Computed values

According to DFT-LDA, ZrTaGe2 [Pmm2] (at 2.5 GPa) has a cell volume per atom of 17.0 Å3/atom.
According to DFT (PBEsol), Ni6Ge2P [P-62m] has a cell volume per atom of 11.4 Å3/atom.
At the PBE+U level, CuVSiO4 [Cmcm] shows a cell volume per atom of 10.6 Å3/atom.
According to EAM (force field), AgCuAl [P3m1] has a cell volume per atom of 15.4 Å3/atom.
At the MACE-MPA-0 (machine-learned potential) level, Sr2TiRuO6 [I4/m] ((100) plane strained biaxially by +1%) shows a cell volume per atom of 12.6 Å3/atom.
According to PET-MAD-S 1.6 (machine-learned potential), TiRuBi [P-62m] (at 2 GPa) has a cell volume per atom of 18.5 Å3/atom.
According to SevenNet-0 (machine-learned potential), Ca2TlTaO6 [P4/mmm] has a cell volume per atom of 14.3 Å3/atom.
At the MACE-MPA-0 (machine-learned potential) level, IrRhPd2 [C2/m] ([001] axis strained uniaxially by -2%) shows a cell volume per atom of 14.6 Å3/atom.
According to PET-OMAD-S (machine-learned potential), InGa3Al4N8 [Cm] has a cell volume per atom of 11.4 Å3/atom.
At the PET-OMat-S (machine-learned potential) level, CsCl-type TiCu shows a cell volume per atom of 14.6 Å3/atom. Experimentally, TiCu (P4/mmm) has a volume of 14.08 Å³/atom (diffraction).
According to PET-OMAD-S (machine-learned potential), HfZrO4 [I41/a] has a cell volume per atom of 11.0 Å3/atom.
At the r2SCAN meta-GGA level, B2 BeCo shows a cell volume per atom of 8.5 Å3/atom. Measurements on it find a volume of 8.85 Å³/atom (diffraction).
At the PBE+D3(BJ) level, 1T-SnSSe shows a cell volume per atom of 24.0 Å3/atom.
At the DFT (PBEsol) level, GaAlP2 [R3m] shows a cell volume per atom of 20.3 Å3/atom.
At the DFT (PBEsol) level, InFeNP [Pmm2] (+1.5% biaxial strain in the (001) plane) shows a cell volume per atom of 15.3 Å3/atom.
According to CHGNet 0.3.0 (machine-learned potential), stannite Cu2CdSnSe4 ((001) plane strained biaxially by +3%) has a cell volume per atom of 25.5 Å3/atom. When unstrained Cu2CdSnSe4 (I-42m) is measured, the volume is 24.26 Å³/atom (diffraction).
According to RPBE+D3, alpha-Li3Sb has a cell volume per atom of 19.0 Å3/atom. Measurements on Li3Sb (P63/mmc) find a volume of 19.88 Å³/atom (diffraction).
According to PET-OMat-S (machine-learned potential), Mg3Cd3Zn2S8 [C2/m] (at 4.5 GPa) has a cell volume per atom of 17.7 Å3/atom.
According to DFT-LDA, Al2PAs [R3m] (at 2 GPa) has a cell volume per atom of 20.9 Å3/atom.
According to PET-OMAD-S+D3(BJ) (machine-learned potential), Ga5ScN6 [P3m1] has a cell volume per atom of 11.6 Å3/atom.
At the DFT (PBEsol) level, Mg3Al2N4 [C2/c] ([100] axis strained uniaxially by +2.4%) shows a cell volume per atom of 10.9 Å3/atom.
According to SevenNet-0 (machine-learned potential), Co4InP [P-6m2] has a cell volume per atom of 12.1 Å3/atom.
According to DFT (PBEsol), Ti2MoCN2 [Imm2] has a cell volume per atom of 9.7 Å3/atom.
At the DFT-LDA level, vacancy-ordered double perovskite Cs2WCl6 [Fm-3m] shows a cell volume per atom of 25.9 Å3/atom. Experiment gives Cs2WCl6 (Fm-3m) a volume of 29.87 Å³/atom (293 K, diffraction).
At the DFT (PBE) level, LiH [Fm-3m] ((111) plane strained biaxially by -3%) shows a cell volume per atom of 7.7 Å3/atom. When unstrained LiH (Fm-3m) is measured, the volume is 8.45 Å³/atom (diffraction).
At the DFT-LDA level, LaScO3 [P3m1] shows a cell volume per atom of 13.2 Å3/atom. Experiment gives LaScO3 (Pnma) a volume of 13.31 Å³/atom (diffraction).
At the revPBE level, FeSe [P6_3/mmc] (ferromagnetic order) (remark: doubtful) shows a cell volume per atom of 16.6 Å3/atom. Measurements on FeSe (P63/mmc) find a volume of 17.06 Å³/atom (diffraction).
According to PET-OMat-S (machine-learned potential), CuCoNi2Al4 [Pmmm] has a cell volume per atom of 12.2 Å3/atom.
At the PBE+D3(BJ) level, 1T-NiTe2 [P-3m1] ((0001) plane strained biaxially by -2%) shows a cell volume per atom of 21.4 Å3/atom. In experiments on unstrained NiTe2 (P-3m1), the volume is 22.94 Å³/atom (diffraction).
According to MS2, In4PAs3 [P-43m] ([111] axis strained uniaxially by -0.8%) has a cell volume per atom of 27.5 Å3/atom.
According to rigid-ion Morse (force field), SrSnO3 [Imma] ((001) plane strained biaxially by +0.75%) has a cell volume per atom of 13.5 Å3/atom. As measured, unstrained SrSnO3 (Pnma) has a volume of 13.07 Å³/atom (diffraction).
At the DFT-LDA level, SiSn [Pmm2] shows a cell volume per atom of 25.7 Å3/atom.